DFT results

Formula & Symmetry & Method & Result & experiment \\
\hline
L12 VRh3 & - & DFT (LDA) & average volume per atom 13.0 A^3/atom & volume = 13.66 Å³/atom (diffraction) \\
Ga3B3As4P2 & P3m1 & TASK & harmonic mean of the directional hole effective masses 0.246 m_e & - \\